First-principles data

| compound | symmetry | system | functional | remark | result | experimental value |
|---|---|---|---|---|---|---|
| hydrogen | P6$_{3}$/mmc, #194 | - | LDA | - | volume 7 Å3/atom | - |
| Bi$_{2}$MnFeO$_{6}$ | R3, #146 | - | r2SCAN | - | electronic density of states near the Fermi level (within about 0.2 eV) 0.358 states/eV per atom; DOS spin polarization near E$_{F}$ -100 %; largest atomic spin magnetic moment 3.932 μ_B | - |
| ReO3-type tungstic oxide | - | -3% uniaxial strain along [110] | PBEsol | without LO-TO splitting | top zone-centre optical mode 616 1/cm | - |
| GaAl$_{4}$As$_{4}$Sb | R3m, #160 | -0.8% biaxial strain in the (0001) plane | PBE | - | elastic strain energy 1.387 meV atom⁻¹; half-trace of the in-plane stress tensor (compression negative) -1.110 GPa | - |
| BAl2N3 | Immm | - | SevenNet-l3i5 (machine-learned potential) | - | volume 7 Å3/atom | - |
| ordered In$_{0.25}$Ga$_{0.75}$N | Cm, #8 | +3% biaxial strain in the (100) plane | PBE | - | theoretical energy band gap 0.9 eV | In0.25Ga0.75N (alloy, wurtzite, P63mc): band gap = 2.71 eV (film, spectroscopic ellipsometry) |
| sulfur monochloride | Aea2, #41 | - | rev-vdW-DF2 | - | effective mass of electrons 2.37 m₀ | - |
| tantalum mononitride | P6$_{3}$/mmc, #194 | - | PBE | - | minimum optical phonon frequency ω$_{min}$ at the Γ point (imaginary modes negative) 112.5 1/cm | - |
| iron monoantimonide | P6$_{3}$/mmc, #194 | spins alternating (0001) planes | PBE | - | lattice constant a 3.964 Å; lattice parameter c 5.026 Å; calculated density 8.625 g/cc; ⟨d$_{NN}$⟩ 2.562 Å | FeSb (NiAs type, P63/mmc): a = 4.072, c = 5.14 Å (298 K); FeSb (hexagonal, P63/mmc): density = 8.05 g/cm³ (X-ray diffraction) |
| Ga$_{2}$AlAs$_{3}$ | P$\bar{4}$m2, #115 | +1.5% biaxial strain in the (110) plane | PBE+D3(BJ) | - | effective mass of electrons 0.05 m₀ | - |
| NbW$_{3}$Se$_{8}$ | Imm2, #44 | - | GFN1-xTB (tight binding) | - | volume 18 Å3/atom | - |
| WVO$_{4}$ | Cmmm, #65 | no spin | PBE | - | lattice constant a 6.705 Å; unit-cell edge length b 6.860 Å; lattice parameter c 2.775 Å; calculated density 7.774 g/cc; ⟨d$_{NN}$⟩ 1.957 Å | - |
| MoZr2Se6 | C2/m | - | rVV10 | not the ground state | magnetic moment per atom 0.2 μB per atom | - |
| strontium plumbate | Pm$\bar{3}$m, #221 | - | LAK | - | Hill shear modulus 67.12 GPa; Young's modulus (Voigt–Reuss–Hill average) 170.0 GPa; elastic stiffness c11 257.5 GPa; elastic stiffness c12 53.35 GPa; elastic stiffness c44 50.38 GPa; polycrystalline Poisson's ratio ν (Hill average) 0.267 | - |
| hexagonal Y2O2S | P-3m1 | -1% biaxial strain in the (11-20) plane | PET-OMat-S (machine-learned potential) | - | elastic strain energy 2.150 meV atom⁻¹; half-trace of the in-plane stress tensor (compression negative) -2.089 GPa | - |
| Heusler TiRu2Al | Fm-3m | - | PBEsol | - | electronic density of states near the Fermi level (within about 0.2 eV) 0.883 states/eV per atom; mean Fermi speed 3.370 10⁵ m/s | - |